DFT results

At the vdW-DF-C09 level, VMoSe5 in I4mm shows a V/N of 35.5 Å^3/atom. According to r²SCAN, Sc3Si2N3O4 in I-4m2 has a V/N of 9.5 Å^3/atom. According to r²SCAN, zhangpeishanite (BaFCl) has a V/N of 23.3 Å^3/atom. Experiment gives it a volume of 23.56 Å³/atom (diffraction). According to PBE+D3(BJ), BiSb3Te6 in Cm has a V/N of 31.3 Å^3/atom. At the LDA level, L10 NiFe in P4/mmm (started as P4/mmm) shows a V/N of 10.5 Å^3/atom. As measured, NiFe (P4/mmm) has a volume of 11.49 Å³/atom (diffraction). According to PET-OMat-S (machine-learned potential), MoGa7 in Fm-3m has a V/N of 16.4 Å^3/atom. According to GGA-PBEsol, Cu2GaAlO4 in P-3m1 (+1.2% biaxial strain in the (0001) plane) has a V/N of 10.6 Å^3/atom. At the GGA-PBE level, La2ZnTi3O10 in I-4m2 (-0.8% biaxial strain in the (110) plane) shows a V/N of 12.5 Å^3/atom. At the r²SCAN+rVV10 level, TiSi in Cmmm (-1% uniaxial strain along [001]) shows a V/N of 14.3 Å^3/atom. According to PET-OMat-S (machine-learned potential), Co3NiFe8 in Pm-3m has a V/N of 13.6 Å^3/atom. At the PET-OMat-S+D3(BJ) (machine-learned potential) level, wurtzite CuCl in P63mc (+2% uniaxial strain along [1-100]) shows a V/N of 18.9 Å^3/atom. In experiments on unstrained CuCl (P63mc), the volume is 21.25 Å³/atom (diffraction). At the PET-MAD-S 1.6 (machine-learned potential) level, Sr2NH in R-3m shows a V/N of 19.8 Å^3/atom. At the GGA-PBEsol level, Hf2ZrNbN4 in Cmmm shows a V/N of 11.3 Å^3/atom. According to GGA-PBE, Na2TaNbO6 in R3 (+1% uniaxial strain along [0001]) has a V/N of 12.3 Å^3/atom. At the LDA level, Sc3CoBC3 in Cm (-1.5% uniaxial strain along [100]) shows a V/N of 10.8 Å^3/atom. At the SevenNet-0 (machine-learned potential) level, Fe6GaSn in P4/mmm shows a V/N of 13.0 Å^3/atom. At the GGA-PBEsol level, FeNiSn2 in P6/mmm shows a V/N of 17.0 Å^3/atom. According to r²SCAN+rVV10, TaW2MoS8 in Pmm2 has a V/N of 18.4 Å^3/atom. At the Stillinger-Weber (force field) level, CdZn2S3 in R3 shows a V/N of 21.4 Å^3/atom. At the GGA-PBE level, ordered Ge1.5Si1.5N4 in Pm (+1.6% biaxial strain in the (001) plane) shows a V/N of 11.9 Å^3/atom. At the LDA level, SbScSeTe2 in R3m shows a V/N of 27.4 Å^3/atom. At the Tersoff (force field) level, ordered Si0.5Ge0.5 in Cm shows a V/N of 21.3 Å^3/atom. According to vdW-DF-cx, TaWCo6 in P4/mmm has a V/N of 11.4 Å^3/atom. At the GFN1-xTB (tight binding) level, ordered Ge0.625Si0.375 in P3m1 shows a V/N of 23.3 Å^3/atom.